First-principles data

PET-OMat-S (machine-learned potential) run on Al3As2Sb (space group P3m1) finished: volume = 25.7 Å³ per atom
PET-OMAD-S (machine-learned potential) run on ordered Cd0.625Zn0.375Te (space group Cm) finished: volume = 31.8 Å³ per atom
rigid-ion Morse (force field) run on TiGe2O6 (space group C2), -1.5% strain applied along the [001] axis finished: volume = 17.3 Å³ per atom
rev-vdW-DF2 run on AgIn2 (space group I4/mmm), started as Fmmm finished: volume = 23.2 Å³ per atom; vs measured: AgIn2 (I4/mcm): volume 22.17 Å³/atom (diffraction)
PBEsol run on Zr3Ti3In2C2 (space group P-4m2), +1.5% equibiaxial strain in (001) finished: volume = 17.1 Å³ per atom
r²SCAN run on MoV3O8 (space group C2/m), -1.5% biaxial strain in the (001) plane finished: volume = 10.1 Å³ per atom
PET-OMat-S (machine-learned potential) run on PtNiGeSi (space group Pm), +1% biaxial strain in the (100) plane finished: volume = 14.6 Å³ per atom
revTPSS run on yttrium orthotantalate (YTaO4) (space group P-4m2), at 12 gigapascals finished: volume = 10.9 Å³ per atom; vs measured: YTaO4 (P2/c) at ambient pressure: volume 12.22 Å³/atom (diffraction)